compound & symmetry & case & method & cell volume per atom [Å3/atom] & experimental value \\
\hline
PbHgSeTe & Pmm2 & - & DFT-PBE & 39 & - \\
RuO₄ & C2/c, no. 15 & -0.75% (100) biaxial strain & PET-MAD-S 1.6+D3(BJ) (machine-learned potential) & 15 & - \\
B₃V₃N₈ & P6̄, no. 174 & ε_[11̄00] = -4.5%, uniaxial & DFT-PBEsol & 9 & - \\
ordered Ge₀.₈₇₅Si₀.₁₂₅ & P3m1, no. 156 & - & GFN1-xTB (tight binding) & 24 & - \\
NiRuSi₄ & R3̄m, no. 166 & - & DFT-PBE & 14 & - \\
zinc-blende CdS & F-43m & -0.75% uniaxial strain along [111] & revPBE+D3 & 25 & unstrained CdS (F-43m): volume = 24.81 Å³/atom (diffraction) \\
Al₈CuAg₃ & C222, no. 21 & - & DFT (r2SCAN) & 17 & - \\
GaBBi₂ & P3m1, no. 156 & - & DFT (LDA) & 25 & - \\
Sc₂La₂N₃F₃ & Pm, no. 6 & - & DFT (r2SCAN) & 15 & - \\
PbTeO₃ & P2₁/m, no. 11 & ε_[010] = -1%, uniaxial & DFT (r2SCAN) & 18 & unstrained PbTeO3 (C2/c): volume = 17.46 Å³/atom (295 K, diffraction) \\
Ni₆FeMn & P4/mmm, no. 123 & -1.2% (001) biaxial strain & DFT-PBE & 11 & - \\
SnNa₄O₄ & P1̄, no. 2 & ε_[001] = -3%, uniaxial & DFT-PBEsol & 15 & unstrained SnNa4O4 (P-1): volume = 15.05 Å³/atom (293 K, diffraction) \\